First-principles data

[r²SCAN+rVV10] stishovite (silica), V(O)^× center, supercell of 24 atoms: computed largest spacing between adjacent energy levels near the Fermi level = 4.256 eV, computed ε(lowest unoccupied) − ε(highest occupied) = 4.256 eV; vs measured: undoped SiO2 (P42/mnm): optical gap 8.75 eV (single crystal, 290 K, optical absorption threshold)
[HSE06] Al2NP (space group R3m), neutral P vacancy, 28-atom cell (remark: doubtful): computed largest spacing between adjacent energy levels near the Fermi level = 0.595 eV
[PBE] NaYS2 (space group R-3m), Bi substituting for Y, 1 in 7: computed largest spacing between adjacent energy levels near the Fermi level = 2.546 eV, computed ε(lowest unoccupied) − ε(highest occupied) = 2.546 eV; vs measured: NaYS2 (R-3m): band gap 4.01 eV (doped, band edge in photoluminescence excitation)
[HSE06@PBE] CdHgZnTe3 (space group P3m1), under -2.4% of biaxial strain in the (0001) plane (on the ordered crystal's own axes): computed largest spacing between adjacent energy levels near the Fermi level = 0.898 eV, computed ε(lowest unoccupied) − ε(highest occupied) = 0.898 eV
[PBE+D3(BJ)] 3R-MoSSe (space group R3m), Sb substituting for Se, 25% Sb: computed largest spacing between adjacent energy levels near the Fermi level = 0.361 eV, computed ε(lowest unoccupied) − ε(highest occupied) = 0.000 eV; vs measured: MoSSe (P3m1): optical gap 1.78 eV (film, 1 layer, 0 K, photoluminescence of the neutral exciton)
[HSEsol] Sn2GeSiO8 (space group P2/m), neutral Sn vacancy, 48-atom cell: computed largest spacing between adjacent energy levels near the Fermi level = 1.687 eV, computed ε(lowest unoccupied) − ε(highest occupied) = 0.290 eV, largest on-site spin moment = 0.702 μ_B
[PBE+D3(BJ)] 2H-tin disulfide, Bi(Sn) center, (0001)-oriented, in-plane biaxial strain of -2.4%, 1 of 9 sites doped: computed largest spacing between adjacent energy levels near the Fermi level = 0.717 eV, computed ε(lowest unoccupied) − ε(highest occupied) = 0.000 eV; vs measured: undoped SnS2 (2H polytype, hexagonal layered, P-3m1): band gap 2.25 eV (single crystal, 300 K, FTIR optical absorption)
[PBE+D3] Bi2InSbTe3Se3, neutral Sb-on-Bi antisite (next to 4 Se and 2 Te) in a sheet, 20-atom cell: computed largest spacing between adjacent energy levels near the Fermi level = 0.646 eV, computed ε(lowest unoccupied) − ε(highest occupied) = 0.646 eV
[PBE] hexagonal WMoSe4 (tungsten molybdenum selenide) (space group P-6m2), Ta(W) center, on 1 of 4 sublattice sites (remark: doubtful: the moment doesn't fit the electron count, so bands are partly filled on this k-mesh): computed largest spacing between adjacent energy levels near the Fermi level = 0.690 eV, computed ε(lowest unoccupied) − ε(highest occupied) = 0.000 eV; vs measured: Mo0.5W0.5Se2 (monolayer, P63/mmc): optical gap 1.65 eV (monolayer, 12 K, photoluminescence)
[rev-vdW-DF2] orthorhombic Ge2SSe (space group Pmn2_1): computed largest spacing between adjacent energy levels near the Fermi level = 0.793 eV, computed ε(lowest unoccupied) − ε(highest occupied) = 0.793 eV; vs measured: Ge2SSe (alloy, Pnma): band gap 1.28 eV (optical absorption)
[r²SCAN+rVV10] rhombohedral LiAgCl2 (lithium silver chloride) (space group R3m), Te(Cl) center (next to 1 Ag and 3 Li), on 1 of 14 sublattice sites: computed largest spacing between adjacent energy levels near the Fermi level = 2.270 eV, computed ε(lowest unoccupied) − ε(highest occupied) = 0.000 eV
[PBE+D3(BJ)] rhombohedral Ga3AlO6 (gallium aluminum oxide) (space group R3), Ga(Al)^× center, supercell of 40 atoms: computed largest spacing between adjacent energy levels near the Fermi level = 2.856 eV, computed ε(lowest unoccupied) − ε(highest occupied) = 2.856 eV; vs measured: Al0.5Ga1.5O3 (alloy, monoclinic beta, C2/m): band gap 5.15 eV (film, XPS energy loss onset)